Calculated properties

With rVV10, we obtain for Sn<sub>2</sub>TiHfS<sub>4</sub>Se<sub>4</sub> in #1 (remark: doubtful: it relaxed to a cell whose proportions differ from the given one's by over 8%) a mean atomic volume of 24.6 Å³ per atom.
With DFT-PBEsol, we obtain for ScKTe<sub>2</sub> in #166 a mean atomic volume of 31.3 Å³ per atom.
Calculations on TiCdSeO<sub>6</sub> in #149 with DFT-PBEsol yield a mean atomic volume of 11.5 Å³ per atom.
Calculations on Li2AlGaS3Se in P1 with DFT-r2SCAN yield a mean atomic volume of 20.7 Å³ per atom.
Calculations on SrCuSeF in P4/nmm (-2% uniaxial strain along [110]) with HISS yield a mean atomic volume of 18.2 Å³ per atom. In experiments on unstrained SrCuSeF (P4/nmm), the volume is 18.25 Å³/atom (diffraction).
Calculations on ZrHfCa<sub>2</sub>SbP<sub>3</sub> in #6 (at 1 GPa) with DFT-r2SCAN yield a mean atomic volume of 22.5 Å³ per atom.
Calculations on C2H3AuClN in P21/m with HSE06+D3(BJ) yield a mean atomic volume of 14.2 Å³ per atom.
With DFT-PBEsol, we obtain for KCsBrI in #160 a mean atomic volume of 44.6 Å³ per atom.
With MACE-MPA-0 (machine-learned potential), we obtain for GaAgPtPd in #139 a mean atomic volume of 15.8 Å³ per atom.
With DFT-r2SCAN, we obtain for Zr6PdSi2 in P-62m a mean atomic volume of 20.0 Å³ per atom.
Calculations on NaKRbAs in #186 with DFT-r2SCAN yield a mean atomic volume of 34.2 Å³ per atom.
With SCAN+rVV10, we obtain for Sc<sub>6</sub>O in #162 (at 1 GPa) a mean atomic volume of 20.5 Å³ per atom.
With DFT-PBEsol, we obtain for SnGeSi in #164 (+1.5% biaxial strain in the (0001) plane) a mean atomic volume of 26.0 Å³ per atom.
Calculations on InAl4As2Sb3 in Cm (-2% uniaxial strain along [010]) with DFT-r2SCAN yield a mean atomic volume of 27.3 Å³ per atom.
Calculations on Zn<sub>2</sub>BaO<sub>3</sub> in #71 with rigid-ion Morse (force field) (remark: doubtful: it relaxed to a cell whose proportions differ from the given one's by over 8%) yield a mean atomic volume of 12.9 Å³ per atom.
With DFT (LDA), we obtain for Al<sub>2</sub>In<sub>2</sub>SSe<sub>3</sub> in #8 a mean atomic volume of 25.1 Å³ per atom.
Calculations on TaTi<sub>3</sub>N<sub>2</sub> in #44 with DFT-r2SCAN yield a mean atomic volume of 12.8 Å³ per atom.
With SCAN+rVV10, we obtain for Ca2TiPtO6 in I4/m a mean atomic volume of 11.3 Å³ per atom.
Calculations on BiGa<sub>2</sub>Sb in #115 with DFT-HSE06 yield a mean atomic volume of 30.4 Å³ per atom.
With DFT-PBEsol, we obtain for ZnSn<sub>2</sub>O<sub>3</sub> in #12 a mean atomic volume of 16.3 Å³ per atom.
Calculations on Au3SnSb2 in Fmmm with HISS yield a mean atomic volume of 23.1 Å³ per atom.
With DFT-PBEsol, we obtain for SnGe<sub>3</sub> in #63 a mean atomic volume of 25.7 Å³ per atom.
Calculations on Hf4RhIn in P4/mmm (+2.4% biaxial strain in the (001) plane) with DFT-r2SCAN yield a mean atomic volume of 20.5 Å³ per atom.
With HSEsol, we obtain for SnAg<sub>2</sub>MgSe<sub>4</sub> in #121 (+1% biaxial strain in the (100) plane) a mean atomic volume of 26.8 Å³ per atom.
With DFT-r2SCAN, we obtain for PbSnTeSe in P21/m a mean atomic volume of 30.9 Å³ per atom.
Calculations on GaCu<sub>5</sub> in #65 with DFT-PBEsol yield a mean atomic volume of 11.8 Å³ per atom.
Calculations on Föppl-structure LiO (-1% uniaxial strain along [11-20]) with WC yield a mean atomic volume of 8.1 Å³ per atom. When unstrained LiO (P63/mmc) is measured, the volume is 8.47 Å³/atom (diffraction).
With SG4, we obtain for AlYCO in #166 a mean atomic volume of 13.1 Å³ per atom.
With DFT (LDA), we obtain for ZnCd<sub>2</sub>Mg<sub>2</sub>Se<sub>5</sub> in #119 a mean atomic volume of 25.3 Å³ per atom.
With DFT-PBEsol, we obtain for tetragonal WO3 in P4/ncc (+1.5% uniaxial strain along [110]) a mean atomic volume of 13.9 Å³ per atom. When unstrained WO3 (P4/ncc) is measured, the volume is 13.74 Å³/atom (diffraction).
Calculations on Mg3STe2 in Imm2 with r2SCAN+rVV10 yield a mean atomic volume of 29.3 Å³ per atom.
With HSE06+D3(BJ), we obtain for Bi<sub>2</sub>SrO<sub>4</sub> in #12 (-0.75% biaxial strain in the (100) plane) a mean atomic volume of 17.0 Å³ per atom.